Computed values

Calculations on CuNiAlB2 (Cmmm) (1 + 1 superlattice) with PBEsol yield an average volume per atom of 9.7 Å3/atom.
Calculations on TiGeO4 (P21) (2/2 SL) with HSE06 (remark: doubtful) yield a conduction-band effective mass of 1.93 m_0.
With PBEsol, we obtain for the Ag-Au-Sn compound Ag3Au3Sn2 (Pmm2) (1/1 SL) a reflectance (589 nm) of 73.16 %, an optical constant n at 589 nm of 2.060, an imaginary part of the refractive index at 589 nm of 4.619, an optical constant n at 193 nm of 1.224 and an imaginary part of the refractive index at 193 nm of 1.664.
Calculations on LaIrPdSb2 (lanthanum iridium palladium antimonide) (P4/nmm) with PBEsol yield an average volume per atom of 21.8 Å3/atom.
Calculations on Zr2Ti2TeSSe6 (Pm) (2/2 SL) with r²SCAN+D3(BJ) yield an average volume per atom of 24.5 Å3/atom.
Calculations on the Mn-Pd-Cu compound MnPd4Cu3 (P4/mmm) with PBEsol+SOC yield a DOS near E_F (about ±0.4 eV) of 0.510 states/eV per atom, a maximum site-projected spin moment of 3.818 Bohr magnetons and a largest orbital moment magnitude on any atom of 0.016 Bohr magnetons.
Calculations on Li2Lu2Pd2SiGe (P3m1) (3/3 SL) with PBEsol yield a Debye temperature from elastic wave velocities of 307.3 K.
With PBEsol+D3(BJ), we obtain for ordered GaSb0.5As0.5 (P3m1) (1/1 SL) a DOS near E_F (about ±0.4 eV) of 0.059 states/eV per atom.
With RPA@r²SCAN, we obtain for Pt2Mo-type MoNi2 an E_form of -0.03 eV/atom.
With PET-OMAD-S (machine-learned potential), we obtain for Pb2CdSe3 (lead cadmium selenide) (Immm) a Debye temperature from elastic wave velocities of 179.1 K.
Measurements on GaP (F-43m) find a volume of 20.24 Å³/atom (diffraction). With r²SCAN-L, we obtain for wurtzite GaP an average volume per atom of 20.3 Å3/atom.
Calculations on the Y-Lu compound YLu (P-6m2) (1/1 SL) with PBEsol yield an E_form of 0.02 eV/atom.
When Co2MnSi (Fm-3m) is measured, the volume is 11.09 Å³/atom (diffraction). With PBEsol, we obtain for L21 Co2MnSi an average volume per atom of 10.7 Å3/atom.
With HSE06, we obtain for SrMg2P2 (strontium magnesium phosphide) (I4/mmm) a lattice constant a of 4.147 Å, a lattice constant c of 13.10 Å, a calculated density of 2.921 g cm⁻³, a mean nearest-neighbour (NN) spacing of 2.738 Å and a mean separation ⟨d⟩ between phosphorus and its 4 closest neighbors of 2.568 Å.
With LDA+SOC, we obtain for LaCePt8 (P4/mmm) (1 + 1 superlattice) a DOS near E_F (about ±0.4 eV) of 1.238 states/eV per atom.
With TPSS, we obtain for fergusonite LuNbO4 (C2/c) (remark: doubtful: it includes the strain energy of another functional's geometry) an E_form of -3.21 eV/atom.